Calculated properties

G0W0@HSE06 predicts that olivine-type cadmium orthogermanate (No. 62) (using the r²SCAN-relaxed structure) has a theoretical minimum vertical gap between the valence and conduction bands of 3.78 eV.
When BaZrS3 (Pnma) is measured, the band gap is 1.7 eV (distorted perovskite, powder, photoluminescence and diffuse reflectance). G0W0@PBE predicts that perovskite barium zirconium sulfide (No. 62) (geometry from r2SCAN plus rVV10 nonlocal correlation) has a theoretical minimum vertical gap between the valence and conduction bands of 1.97 eV.
As measured, NdFeO3 (Pnma) has an optical gap of 2.06 eV (orthorhombic). BEEF-vdW gives NdFeO3 (Pnma) (remark: 4f levels left out) a theoretical minimum vertical gap between the valence and conduction bands of 0.87 eV.
PBE0 predicts that trigonal ZrSeS (No. 156) has a theoretical minimum vertical gap between the valence and conduction bands of 2.72 eV.
rev-vdW-DF2 predicts that Na3WO4Cl (P4/nmm) has a theoretical minimum vertical gap between the valence and conduction bands of 4.61 eV.
MS2 gives pyrite-type manganese diselenide a theoretical minimum vertical gap between the valence and conduction bands of 0.88 eV.
evGW0 predicts that beta-strontium cyanamide (using the r²SCAN-relaxed structure) has a theoretical minimum vertical gap between the valence and conduction bands of 6.74 eV.
LC-ωPBE predicts that orthorhombic holmium cobaltite (after r2SCAN+U structural relaxation) (remark: 4f levels left out) has a theoretical minimum vertical gap between the valence and conduction bands of 8.41 eV.
Measurements on Ag5SbS4 (Cmc21) find a band gap of 1.6 eV (stephanite). PBE0 gives orthorhombic Ag5SbS4 (No. 36) a theoretical minimum vertical gap between the valence and conduction bands of 2.25 eV.
r²SCAN0 predicts that titanite-type CaSi2O5 (C2/c) has a theoretical minimum vertical gap between the valence and conduction bands of 8.59 eV.
In experiments on Ru2Ge3 (P-4c2), the band gap is 0.34 eV (tetragonal (high-temperature), high-temperature phase, from resistivity, resistivity vs temperature). CAM-B3LYP predicts that Ru2Ge3 (P-4c2) (on the r2SCAN structure) has a theoretical minimum vertical gap between the valence and conduction bands of 3.06 eV.
PBE0 predicts that cubic cesium calcium chloride (geometry from r2SCAN plus rVV10 nonlocal correlation) has a theoretical minimum vertical gap between the valence and conduction bands of 7.79 eV.
Experiment gives GaP (F-43m) a smallest direct gap of 2.78 eV (zincblende, 300 K, at zone centre). HSE06 hybrid DFT gives zinc-blende GaP (F-43m) a theoretical minimum vertical gap between the valence and conduction bands of 2.72 eV.
Experiment gives SnS2 (P-3m1) a smallest direct gap of 2.88 eV (optical measurement). PBE0 gives 2H-tin disulfide (No. 164) (geometry from r2SCAN plus rVV10 nonlocal correlation) a theoretical minimum vertical gap between the valence and conduction bands of 3.44 eV.
HSE06 with spin-orbit coupling predicts that orthorhombic CsCu2I3 (No. 63) (geometry from r2SCAN plus rVV10 nonlocal correlation) has a theoretical minimum vertical gap between the valence and conduction bands of 3.11 eV.
rev-vdW-DF2 gives bytízite (Cu3SbSe3) a theoretical minimum vertical gap between the valence and conduction bands of 0.63 eV.